{"formula": "YRh3P", "sg": "I4mm", "case": "(100) surface, 3.9 Å film", "xc": "DFT-HSE06", "remark": "doubtful: it includes the strain energy of another functional's geometry", "γ_surf [J/m^2]": 1.69}
{"formula": "CdHg2S3 (100)", "sg": "No. 44", "case": "8.3 Å slab", "xc": "WC", "VBM depth below vacuum [eV]": 5.71}
{"formula": "MgNbGa2", "sg": "P4/mmm", "case": "Cd substituting for Mg, 1 in 8", "xc": "SOGGA", "remark": "doubtful: it includes the strain energy of another functional's geometry", "substitution energy E_sub [eV]": 0.40}
{"formula": "W3Cr2N5", "sg": "P-6m2", "case": "neutral W vacancy (site 1 of 2), 40-atom cell", "xc": "DFT-r2SCAN", "average nearest-neighbor outward relaxation at the defect site [Å]": 0.049, "maximum atomic displacement in the host lattice [Å]": 0.131}
{"formula": "YGa3Al2", "sg": "No. 164", "xc": "MS0", "average DOS within approximately ±0.2 eV of the Fermi level [states/eV per atom]": 0.200}
{"formula": "CoNiCu3 (11-20)", "sg": "No. 160", "case": "5.0 Å slab", "xc": "SOGGA", "remark": "doubtful: it includes the strain energy of another functional's geometry", "γ_surf [J/m^2]": 2.41}
{"formula": "Rh3Bi2S2", "sg": "No. 166", "case": "Mn substitutional on Rh (Mn_Rh), 1/12 substitution", "xc": "DFT-HSE06", "average DOS within approximately ±0.4 eV of the Fermi level [states/eV per atom]": 0.287, "spin polarization near the Fermi level [%]": -9.69, "highest spin moment of any atom [μB]": 4.015}
{"formula": "AlB2-type MnB2", "sg": "No. 191", "xc": "DFT (LDA)", "average DOS within approximately ±0.4 eV of the Fermi level [states/eV per atom]": 0.237, "highest spin moment of any atom [μB]": 2.641, "measured": "ordered moment 2.6 μB (for Mn, by neutron diffraction)"}